compound & symmetry & system & theory & calculated minimum direct band gap [eV] & expt. \\
\hline
TaSbO5 & Pm & -4.5% biaxial strain in the (001) plane & GW (G0W0 from PBE) & 4.446 & - \\
CsCu2Br3 & Cmcm & on the lattice of CsCu2I3 & HSE06 & 2.971 & unstrained CsCu2Br3 (Cmcm): optical gap = 3.89 eV (powder, photoluminescence excitation peak at room temperature) \\
monoclinic ZrPtP2Cl2 & Pm & - & LAK & 0.334 & - \\
monoclinic In2GeSiO7 & Cm & biaxially strained by -2.4% in the (010) plane & PBE & 2.401 & - \\
cubic diamond (carbon) & - & biaxially strained by -1% in the (001) plane & PBE & 5.518 & unstrained C (Fd-3m): smallest direct gap = 7.3 eV (ultraviolet reflectance with Kramers-Kronig analysis) \\
cubic cadmium sulfide & F-43m & - & RPBE+SOC & 1.190 & band gap = 2.4 eV (zincblende, 300 K, direct) \\
tetragonal Li6O2ClBr & P4/mmm & uniaxially strained by +3.6% along [001] & HSE06@PBE & 6.036 & - \\
PbBi2Te4 & - & sheet & PW91 & 1.264 & - \\